When In5AlN4P2 (Cm) is calculated with PBE, the unit-cell parameter a is 13.79 Å, the b-axis length is 3.666 Å, the length of lattice vector c is 8.867 Å, the theoretical density is 5.548 g/cc, the average distance from each atom to its closest neighbor is 2.172 Å and the angle β between the conventional lattice vectors a and c is 106.3 degrees. When a two-dimensional crystal of TaMoS4 is calculated with PBEsol, the average distance from each atom to its closest neighbor is 2.413 Å, the thickness t measured between outermost atomic centres is 3.111 Å, the unit-cell parameter a is 3.231 Å, the b-axis length is 5.606 Å and the Ta-site bond length averaged over the 6 nearest neighbours is 2.438 Å. We ran PBEsol on tetragonal Fe5Co6Pt2Ni (P4mm) and found that its DOS within ~0.4 eV of EF is 0.832 states/eV per atom, its electron spin polarization in an energy window around EF is -54.93 % and its largest local spin magnetic moment μ_spin is 2.766 Bohr magnetons. We ran rSCAN on tetragonal Sr2MnO3Cl (P4/nmm) (alternating spin-up and spin-down (100) planes) (remark: doubtful) and found that its DOS within ~0.4 eV of EF is 0.145 states/eV per atom. When GdRuAl3 (Pm-3m) is calculated with PBE+U, the largest local spin magnetic moment μ_spin is 6.930 Bohr magnetons. When S (Fddd) is measured, the highest zone-centre phonon is 477 cm⁻¹ (the highest of the modes with A_g symmetry, below 20 K, by vibrational spectroscopy). We ran PBEsol on S (P3121) (remark: without LO-TO splitting) and found that its top zone-centre optical mode is 472 cm⁻¹. We ran PBE on orthorhombic PtPd5 (Pmmm) and found that its DOS within ~0.2 eV of EF is 2.087 states/eV per atom. We ran PET-OMAD-S+D3(BJ) (machine-learned potential) on rhombohedral ordered Sc0.5In0.5N (R-3m) and found that its E_f is -1.07 eV atom⁻¹. When tetragonal ZrTiNbN3 (I4mm) (+1% biaxial strain parallel to (001)) is calculated with PBE, the unit-cell parameter a is 3.168 Å, the length of lattice vector c is 13.27 Å, the theoretical density is 6.832 g/cc, the average distance from each atom to its closest neighbor is 2.146 Å, the smallest first-neighbour distance of niobium is 2.129 Å and the distance from Nb to its farthest first-shell neighbor is 2.342 Å. When a two-dimensional crystal of ordered InSe0.75S0.25 (biaxial strain ε∥ = +2.4%) is calculated with HSE06@PBE (remark: doubtful), the electron affinity is 4.46 eV. When PtNi3GeSi3 (Pm) (+1.2% uniaxial strain along [010]) is calculated with MACE-MPA-0 (machine-learned potential), the volume per atom is 13.4 Å3/atom. We ran PBEsol on hexagonal RbTlTe2 (P63/mmc) (remark: without LO-TO splitting) and found that its top zone-centre optical mode is 119 cm⁻¹. When tetragonal Ag2ZnPbS4 (I-42m) is calculated with r2SCAN, the calculated bandgap energy is 0.00 eV. When cubic lead dihydride (PbH2) (Fm-3m) is calculated with PBE, the volume per atom is 15.0 Å3/atom. We ran PW91 on cubic Na3AuO (Pm-3m) and found that its E_f is -0.89 eV atom⁻¹. When monoclinic GeSn2N4 (P21/m) is calculated with AM05, the conduction-band effective mass is 0.14 m_0.